Computed values

cadmium indium sulfide (CdIn2S4) [Fd-3m] by HSE06+D3 → V/N 22.3 Å³/atom; vs experimental value: volume = 22.48 Å³/atom (diffraction)
beta-NaFeO2-type lithium thioindate by r²SCAN0 → enthalpy of formation -1.21 eV atom⁻¹
rock-salt calcium telluride [Fm-3m] by B3LYP → V/N 33.8 Å³/atom; vs experimental value: volume = 31.93 Å³/atom (diffraction)
iron phosphorus trisulfide (FePS3) [C2/m], using the r2SCAN-rVV10 relaxed structure by B3LYP → calculated E_gap 2.76 eV